Calculated properties

Within PBEsol, Ta6NiPt3 intermetallic [Amm2] (under biaxial strain of +1.5% in the (100) plane) is found to have an a-axis lattice constant of 4.592 Å, a b of 4.721 Å, a c lattice constant of 15.24 Å, a ρ_calc of 17.39 g/cc, an average distance from each atom to its closest neighbor of 2.692 Å and a smallest first-neighbour distance of platinum of 2.639 Å.
Ge3Si11 [R3m] was studied in GFN1-xTB (tight binding), where its atomic volume equals 22 Å^3/atom.
Within r²SCAN, YAl3O6 [R3] (+0.75% uniaxial strain along [0001]) is found to have an a-axis lattice constant of 5.015 Å, a c lattice constant of 13.29 Å, a ρ_calc of 4.576 g/cc, an average distance from each atom to its closest neighbor of 1.904 Å, a smallest first-neighbour distance of aluminum of 1.852 Å and a longest center-to-vertex distance in the Al coordination polyhedron of 1.982 Å.
RbAlSe2 [I4/mcm] was studied in r²SCAN (remark: doubtful), where its direction-averaged hole mass mh (harmonic mean) equals 0.741 m₀.
Within PBEsol, the cesium rubidium bismuth fluoride CsRb2BiF6 [R3] ((0001) in-plane biaxial strain of +1%, no out-of-plane cell relaxation) is found to have a calculated lowest direct band-gap energy E_dir of 4.886 eV.
hexagonal diamond Si [P63/mmc] was studied in PET-OMAD-S (machine-learned potential), where its atomic volume equals 20 Å^3/atom. As measured, Si (Fd-3m) has a volume of 20.02 Å³/atom (300 K, diffraction).
Ag3Zn intermetallic [I4/mmm] was studied in HSE06, where its ΔHf equals 0.0 eV/atom.
the zirconium germanide ZrGe [Cmcm] ((001) in-plane biaxial strain of +3%, no out-of-plane cell relaxation) was studied in HSE12, where its electronic density of states near the Fermi level (within about 0.2 eV) equals 0.288 states/eV per atom, its mean Fermi velocity ⟨vF⟩ equals 4.965 10⁵ m/s, its strain-induced change in total energy equals 31.66 meV atom⁻¹ and its average in-plane normal stress (+ tensile, − compressive) equals 8.403 GPa.